As measured, Rb2TeBr6 (Fm-3m) has a = 10.713 Å (X-ray diffraction). vacancy-ordered double perovskite rubidium hexabromotellurate was studied in HSE06+D3, where its lattice constant a equals 10.613 Å. Experimentally, PtAl (P213) has a = 4.866 Å (FeSi type). FeSi-type PtAl was studied in r2SCANh, where its lattice constant a equals 4.866 Å. Experimentally, ZnGeP2 (I-42d) has a = 5.465 Å. chalcopyrite-type ZGP was studied in optB86b-vdW, where its lattice constant a equals 5.466 Å and its lattice constant c equals 10.772 Å. Experimentally, AgCd2GaS4 (Pmn21) has a = 8.139, b = 6.939, c = 6.601 Å (on the paper's own axes). wurtz-stannite AgCd$_2$GaS$_4$ was studied in r2SCAN0, where its lattice constant a equals 8.182 Å, its lattice constant b equals 6.905 Å and its lattice constant c equals 6.611 Å. Nb3Se5Cl7 (P21/m) was studied in r2SCAN0, where its lattice constant a equals 8.163 Å, its lattice constant b equals 12.647 Å, its lattice constant c equals 8.283 Å and its cell angle β equals 108.45 degrees. Experiment gives RbH2PO4 (I-42d) a = 7.608, c = 7.296 Å (298 K). Within LDA, RDP (RDP) (I$\bar{4}$2d) is found to have a lattice constant a of 7.439 Å and a lattice constant c of 7.048 Å. As measured, BeI2 (I41/acd) has a = 12.19, c = 21.325 Å (diffraction). Within LDA, beryllium iodide (BeI$_2$) (I4$_1$/acd) is found to have a lattice constant a of 11.795 Å and a lattice constant c of 21.130 Å. Experimentally, Cs2HfF6 (P-3m1) has a = 6.39, c = 5 Å (diffraction). Within PBE+D3, Cs2HfF6 (P-3m1) is found to have a lattice constant a of 6.434 Å and a lattice constant c of 5.063 Å. Experimentally, AuIn2 (Fm-3m) has a = 6.517 Å (CaF2 type). Within MS2, AuIn$_2$ (Fm$\bar{3}$m) is found to have a lattice constant a of 6.535 Å. Within AM05, RbBiGeS$_4$ (P2$_1$/c) is found to have a lattice constant a of 6.616 Å, a lattice constant b of 6.835 Å, a lattice constant c of 18.143 Å and a cell angle β of 107.43 degrees. delta-Er2S3 (P21/m) was studied in optB88-vdW, where its lattice constant a equals 10.090 Å, its lattice constant b equals 3.970 Å, its lattice constant c equals 17.513 Å and its cell angle β equals 98.65 degrees. When LaNbO4 (C2/c) is measured, a = 7.358, b = 11.538, c = 5.213 Å (single crystal, single-crystal X-ray diffraction, on the paper's own axes). Within r2SCAN, fergusonite LaNbO4 (C2/c) is found to have a lattice constant a of 7.401 Å, a lattice constant b of 11.563 Å, a lattice constant c of 5.241 Å and a cell angle β of 131.53 degrees. In experiments on BaSe (Fm-3m), a = 6.633 Å (cubic). Within PBEsol, rock-salt barium selenide is found to have a lattice constant a of 6.548 Å. Measurements on BaMn2Sb2 (I4/mmm) find a = 4.418, c = 14.4 Å (powder, Guinier X-ray diffraction). BaMn$_2$Sb$_2$ (I4/mmm) was studied in HSE06+D3 (remark: D3 may have made this false), where its lattice constant a equals 4.356 Å and its lattice constant c equals 14.039 Å. Within vdW-DF3-opt2, YNiAl2 (Cmcm) is found to have a lattice constant a of 4.029 Å, a lattice constant b of 10.219 Å and a lattice constant c of 6.839 Å. Experimentally, Tl3VS4 (I-43m) has a = 7.497 Å (cubic). Within MS2, Tl3VS4 (I-43m) is found to have a lattice constant a of 7.539 Å.